NaTaN2 (I-42d) | DFT-r2SCAN | CBM effective mass: 0.71 m_0
sodium hydride (P63/mmc) | RS-DDH | theoretical Eg: 4.73 eV
Ba2SrSO6 (Fm-3m) | sX-LDA | theoretical lowest direct band-gap energy E_dir: 5.301 eV
α-PbO2 (Pbcn), +0.5% uniaxial strain along [100] | DFT-PBEsol | volume: 13.7 Å³/atom [observed: unstrained PbO2 (Pbcn): volume = 13.49 Å³/atom (diffraction)]
NbNiSn (F-43m) | DFT-r2SCAN | total EPC strength λ: 0.737 | electronic mean free path at T = 300 K: 1.599 nm
LuWN3 (P21/m) | DFT-PBEsol | vt (polycrystal): 2.218 km s⁻¹ | elastic Debye temperature θD: 301.1 K
In7PAs6 (R3m), +1% uniaxial strain along [11-20] | SevenNet-0+D3(BJ) (machine-learned potential) | lowest zone-centre optic mode frequency (negative when imaginary): 22.71 1/cm
Hf2MnFeRu4 (I4/mmm), on the lattice of Ta2MnFeRu4 | DFT-PBEsol | DOS near EF (about ±0.2 eV): 0.722 states/eV per atom | spin polarization P close to the Fermi level: 25.94 % | maximum local spin moment: 3.187 μB
FeGa (P6/mmm) | DFT-PBEsol | vt (polycrystal): 3.119 km s⁻¹ | elastic Debye temperature θD: 427.1 K
BaAg4As2 (R-3m) | DFT-r2SCAN | E_form: -0.40 eV/atom
Hg4Zn2S3Se3 (P3m1), -2.25% biaxial strain in the (0001) plane | DFT (LDA) | volume: 23.9 Å³/atom
W2IrCo (Pmmm) | PET-OMat-S (machine-learned potential) (remark: without LO-TO splitting) | highest-frequency Γ mode without LO–TO splitting: 229 1/cm
CaPb2SnTe4 (P4/mmm), +1.2% biaxial strain in the (001) plane | DFT-r2SCAN (remark: without LO-TO splitting) | highest-frequency Γ mode without LO–TO splitting: 150 1/cm
Sc3Tl2InS6 (C2/m) | DFT-PBEsol (remark: doubtful) | ε∞ (isotropic average): 9.971 | orientationally averaged refractive index in the long-wavelength limit: 3.158
strontiofluorite (strontium fluoride) | DFT (LDA) | theoretical Eg: 7.00 eV
Hf2WPd (P4/mmm), +4.5% uniaxial strain along [110], other dimensions held | DFT-HSE06 | lowest zone-centre optic mode frequency (negative when imaginary): 73.52 1/cm
Nb3In (Cmmm) | DFT-PBEsol | volume: 18.4 Å³/atom [observed: Nb3In (Pm-3n): volume = 18.64 Å³/atom (diffraction)]
Sc2OSeF2 (R-3m), on the lattice of Lu2OSeF2 | DFT-PBEsol (remark: without LO-TO splitting) | highest-frequency Γ mode without LO–TO splitting: 589 1/cm
dicobalt silicide (P-62m) | DFT-HSE06 | E_form: -0.28 eV/atom [observed: Co2Si (Pnma): formation enthalpy = -27.6 kcal/mol (298 K, listed as formation energy)]
HfAu2 (I4/mmm) | DFT-PBEsol | ρ(300 K): 49.7 μΩ cm
LaRhTe (F-43m) | DFT-r2SCAN | elastic constant C44: 23.07 GPa | Poisson's ratio (Voigt–Reuss–Hill average): 0.339 | longitudinal wave velocity of the polycrystalline aggregate: 4.137 km s⁻¹ | vt (polycrystal): 2.043 km s⁻¹ | elastic Debye temperature θD: 232.0 K
silver carbonate (P21/m), -0.75% biaxial strain in the (010) plane | PET-OMat-S+D3(BJ) (machine-learned potential) | E(ε) − E(0): 0.431 meV/atom | avg. in-plane stress (+ = tension): -0.726 GPa
PbSi9 (Imm2) | PET-OMAD-S (machine-learned potential) | E_form: 0.12 eV/atom
ScRuNiSn (F-43m) | DFT-r2SCAN | volume: 15.7 Å³/atom
Ti4NbCo3 (P4/mmm) | DFT-PBEsol | vt (polycrystal): 2.274 km s⁻¹ | elastic Debye temperature θD: 319.2 K
InAl2P2Sb (P3m1), +1.2% biaxial strain in the (0001) plane | DFT-r2SCAN | theoretical lowest direct band-gap energy E_dir: 0.157 eV
LiCd2GaS4 (I-42m), -1.5% biaxial strain in the (001) plane | DFT-HSE06 (remark: doubtful: two programs disagree under PBEsol) | smallest first-neighbour distance of sulfur: 2.289 Å
BaSrCuAg (F-43m) | WC | lowest zone-centre optic mode frequency (negative when imaginary): 49.24 1/cm
Ba2AgCuTe2F2 (P-4m2) | r2SCAN+D3(BJ)-ATM | volume: 23.7 Å³/atom
V6SnGe (Pm-3) | DFT-PBEsol | volume: 13.9 Å³/atom
AgPtCuAl (Pmmm) | HISS | theoretical Eg: 0.00 eV
SrSn4Se5 (Immm) | DFT-PBEsol | lowest zone-centre optic mode frequency (negative when imaginary): 23.40 1/cm